{"formula": "rhombohedral LuNi₄Ga₂Al", "sg": "R3̄m", "case": "biaxially strained by -1% in the (101̄0) plane", "xc": "HSE06 hybrid DFT", "calculated E_gap [eV]": 0.00}
{"formula": "In2Ga3P4Sb", "sg": "R3m", "case": "-3% uniaxial strain along [11-20]", "xc": "BEEF-vdW", "calculated E_gap [eV]": 0.00}
{"formula": "Pd3Sb2S8", "sg": "P-3m1", "case": "on the lattice of Pd3V2S8", "xc": "HSE06+D3(BJ)", "calculated E_gap [eV]": 0.79}
{"formula": "monoclinic NbPtS₂Se₂", "sg": "Pm", "case": "P = 3 GPa", "xc": "HSE06+D3(BJ)", "calculated E_gap [eV]": 0.00}
{"formula": "orthorhombic YPd", "sg": "Cmcm", "case": "cell parameters taken from YCu", "xc": "AM05", "calculated E_gap [eV]": 0.00}
{"formula": "Hf3SiO", "sg": "Cmcm", "case": "on the lattice of Ti3SiO", "xc": "HSE06 hybrid DFT", "calculated E_gap [eV]": 0.00}
{"formula": "monoclinic Sn₂H₂Cl₄", "sg": "P2₁/c", "case": "biaxially strained by +1% in the (001) plane", "xc": "HSE06 hybrid DFT", "calculated E_gap [eV]": 4.37}
{"formula": "Cd5HgS3TeSe2", "sg": "Cm", "case": "-1.6% biaxial strain in the (001) plane", "xc": "HSE06 hybrid DFT", "calculated E_gap [eV]": 1.03}
{"formula": "orthorhombic In₃Ga₃PSb₅", "sg": "Pmm2", "xc": "N12-SX", "calculated E_gap [eV]": 0.00}
{"formula": "tetragonal Ag₂Cu₅", "sg": "I4/mmm", "case": "I4/mmm starting geometry", "xc": "HSE06 hybrid DFT", "calculated E_gap [eV]": 0.00}
{"formula": "Ru3Co", "sg": "Imm2", "xc": "r2SCAN meta-GGA", "calculated E_gap [eV]": 0.00}
{"formula": "TiMnTe4", "sg": "P-3m1", "xc": "HSE12s", "calculated E_gap [eV]": 0.00}
{"formula": "orthorhombic Na₂ZnBr₄", "sg": "Cmmm", "case": "biaxially strained by +2% in the (001) plane", "xc": "HSEsol", "calculated E_gap [eV]": 4.32}
{"formula": "tetragonal YAg₂Ga₂", "sg": "I4/mmm", "case": "P = 5 GPa", "xc": "r2SCAN meta-GGA", "calculated E_gap [eV]": 0.00}
{"formula": "hexagonal La₂YScO₆", "sg": "P6̄m2", "xc": "B3PW91", "calculated E_gap [eV]": 3.41}
{"formula": "orthorhombic PtSn₄", "sg": "Ccce", "case": "-0.5% [100] uniaxial strain", "xc": "rVV10", "calculated E_gap [eV]": 0.00, "expt.": "unstrained PtSn4 (orthorhombic PtSn4 type, Ccce): band gap = 0 eV (metallic, no gap)"}
{"formula": "tetragonal Y₂NiAl₄Si₂", "sg": "I4/mmm", "xc": "HSE06 hybrid DFT", "calculated E_gap [eV]": 0.00}
{"formula": "orthorhombic K₄Cu₂AsSb", "sg": "Amm2", "xc": "r2SCAN meta-GGA", "calculated E_gap [eV]": 1.29}
{"formula": "Ba2CuGe2O7", "sg": "P-421m", "xc": "r²SCAN0", "calculated E_gap [eV]": 5.14}
{"formula": "rhombohedral SnBi₂HfO₆", "sg": "R3", "xc": "DFT (PBEsol)", "calculated E_gap [eV]": 1.46}
{"formula": "tetragonal CrPt₆As", "sg": "P4/mmm", "xc": "HLE17", "calculated E_gap [eV]": 0.00}
{"formula": "In4GaAlN3As3", "sg": "Cm", "case": "at 5 GPa", "xc": "HSE06 hybrid DFT", "calculated E_gap [eV]": 0.00}
{"formula": "orthorhombic BaSi₂", "case": "P = 8 GPa", "xc": "DFT-LDA", "calculated E_gap [eV]": 0.48, "expt.": "BaSi2 (Pnma) at ambient pressure: band gap = 1.24 eV (diffuse reflectance)"}
{"formula": "monoclinic Si₂H₂Cl₄", "sg": "P2₁/c", "case": "P = 2 GPa", "xc": "r²SCAN+D3(BJ)", "calculated E_gap [eV]": 4.84}